YCd2SbO6 (space group R3) / LDA (remark: doubtful: it includes the strain energy of another functional's geometry) / E_f: -2.1 eV atom⁻¹
Mg₄Au₄Al₃Ga (space group P-43m) / AM05 / E_f: -0.3 eV atom⁻¹
Hg2SeS (space group Cmmm) / HSE06 / E_f: -0.2 eV atom⁻¹
WTiC2 (space group Amm2) / HSE06 (remark: doubtful: it includes the strain energy of another functional's geometry) / E_f: -0.2 eV atom⁻¹
Ca₃Ag (space group P-6m2) / PBEsol / E_f: -0.1 eV atom⁻¹
CuInSe2 (space group P-4m2) / HSE06 (remark: doubtful: it includes the strain energy of another functional's geometry) / E_f: -0.6 eV atom⁻¹ [experimental value: CuInSe2 (I-42d): formation enthalpy = -200 kJ/mol, or -0.52 eV/atom]
Ti2PdRhZn2In2 (space group P-4m2) / PET-OMat-S (machine-learned potential) / E_f: -0.4 eV atom⁻¹
RbK₃Br₄F₄ (space group Amm2) / r2SCAN / E_f: -2.0 eV atom⁻¹
ZrW₂S₂Se₄ (space group P-3m1) / rVV10 / E_f: -0.6 eV atom⁻¹
LuCuO₂ (space group P6₃/mmc) / LDA / E_f: -2.6 eV atom⁻¹
CaCu₂Sn (space group R-3m) / PBEsol / E_f: -0.3 eV atom⁻¹
LaSbO₄ (lanthanum orthoantimonate) (space group Cmmm) / HSE06 (remark: doubtful: it includes the strain energy of another functional's geometry) / E_f: -2.3 eV atom⁻¹
SnMoO₄ (space group I4₁md) / SCAN (remark: not the ground state; doubtful: it includes the strain energy of another functional's geometry) / E_f: -2.0 eV atom⁻¹
WAlSe₄ (space group Cmmm) / r2SCAN+SOC / E_f: -0.4 eV atom⁻¹
CrMn₂Ni (space group Fm-3m) / PET-OMat-S (machine-learned potential) / E_f: 0.0 eV atom⁻¹
BiInS₃ (space group Cmc2₁) / optB88-vdW / E_f: -0.6 eV atom⁻¹
CaHf₂Pt₃ (space group P4/mmm) / PBEsol / E_f: -1.0 eV atom⁻¹
ordered Sn₀.₆₂₅Si₀.₃₇₅ (space group P-43m) / SOGGA / E_f: 0.1 eV atom⁻¹
BaLa (space group P-3m1) / HSE06 / E_f: 0.1 eV atom⁻¹
CuAgGaBO4 (space group I-4) / PBEsol+D3(BJ) (remark: doubtful: it includes the strain energy of another functional's geometry) / E_f: -1.3 eV atom⁻¹
HfZrTi₂As₂ (space group I4mm) / LDA / E_f: -1.0 eV atom⁻¹
Li₇O₂Cl₃ (space group I4/mmm) / r2SCAN / E_f: -2.0 eV atom⁻¹
Mg₂Cu₃Ge (space group R-3m) / r2SCAN+SOC / E_f: -0.2 eV atom⁻¹
Cu2HfSe3 (space group C2/m) / r2SCAN / E_f: -0.9 eV atom⁻¹
Hf₅Pd (space group P4/mmm) / r2SCAN / E_f: -0.2 eV atom⁻¹
CsRb3Te2 (space group P-4m2) / PBEsol / E_f: -1.0 eV atom⁻¹
V₂Ru₂Pt₃Au (space group Fmmm) / r2SCAN (remark: doubtful) / E_f: -0.3 eV atom⁻¹
HfSiO₄ (hafnium silicate) (space group I4₁/amd) / WC (remark: doubtful: it includes the strain energy of another functional's geometry) / E_f: -3.2 eV atom⁻¹ [experimental value: formation enthalpy = -2050 kJ/mol, or -3.542 eV/atom (powder, 298 K, drop solution calorimetry)]
Ti₂PdNi₃Al₂ (space group P-4m2) / HSE06 / E_f: -0.7 eV atom⁻¹
GaAl₂BP₄ (space group R3m) / PBEsol / E_f: -0.3 eV atom⁻¹
Ta₂W₄Mo (space group R-3m) / r2SCAN+SOC / E_f: -0.1 eV atom⁻¹
Hf₂ZrTiO₈ (space group Cmmm) / r2SCAN / E_f: -3.7 eV atom⁻¹